DFT results

compound  symmetry  case  functional  remark  result  observed
dinickel boride  I4/mcm, no. 140  Zn_Ni defect, 1 out of 16  PBEsol  -  electronic DOS in a window of about ±0.4 eV centered on the Fermi energy 0.560 states/eV per atom  -
Zn4Hg5S3Te6  P1  -  Stillinger-Weber (force field)  -  bulk modulus B 59 GPa  -
BaZrFe4P4  C2/m  (010) surface, 5.7 Å film  PBEsol  doubtful  work function 3.35 eV  -
NbW₃TeS₃Se₄  -  two-dimensional (2D) nanosheet  r2SCAN  doubtful  work function 5.66 eV  -
TaSi  P6₃/mmc, no. 194  (0001)-oriented surface, film 4.9 angstroms in thickness  LDA  doubtful  electronic DOS in a window of about ±0.2 eV centered on the Fermi energy 1.005 states/eV per atom  -
CoPt₂NiAl₄  Amm2, no. 38  biaxially strained by +1.5% in the ordered crystal's own (001) plane  PBEsol  -  electronic DOS in a window of about ±0.4 eV centered on the Fermi energy 0.487 states/eV per atom  -
silver bismuth sulfide  R3̄m, no. 166  (112̄0)-oriented surface, film 6.1 angstroms in thickness  PW91  -  work function 4.58 eV  -
MgZn2O3  P-3m1  Sb substituting for Mg, under +3% of biaxial strain in the (0001) plane ({111} on the underlying cubic axes), 1 in 4  MACE-MPA-0 (machine-learned potential)  -  substitution energy E_sub 6.31 eV  -
manganese sulfide  R3̄m, no. 166  -  PW91  -  largest local spin magnetic moment μ_spin 4.104 μB  MnS (α, Fm-3m): ordered moment 5 μB (for Mn, 4.2 K)
YLuF6  P2/m  Sc substituting for Y, 1 in 4  PBEsol  -  cell length a 4.230 Å; unit-cell edge length b 3.830 Å; c 6.650 Å; avg. dopant–NN distance (8 neighbors) 2.168 Å; per-atom volume change ΔV/V0 -2.225 %  -
1T-rhodium ditelluride  -  -  PET-OMAD-S (machine-learned potential)  -  V/N 23.3 Å³/atom  RhTe2 (Pa-3): volume 22.27 Å³/atom (diffraction)
gallium selenide  P6̄m2, no. 187  two-dimensional (2D) nanosheet, layer count 1  PBE+D3(BJ)  -  E_form -0.50 eV per atom  -
MnFePtCo  P4mm, no. 99  (110)-oriented surface, film 8.2 angstroms in thickness  PBE  -  surface energy per unit area 1.86 J/m²  -
NbMoSe₄  P6̄m2, no. 187  Ta_Mo defect, 1 out of 4  PBE+D3(BJ)  -  substitution energy E_sub -0.55 eV  -
Zn₂SnSiO₆  R3, no. 146  -  SCAN  -  me* 0.27 m0  -
OsCoSb4  P2/m  (110) surface, 11.3 Å film  PET-OMat-S (machine-learned potential)  -  surface energy per unit area 0.82 J/m²  -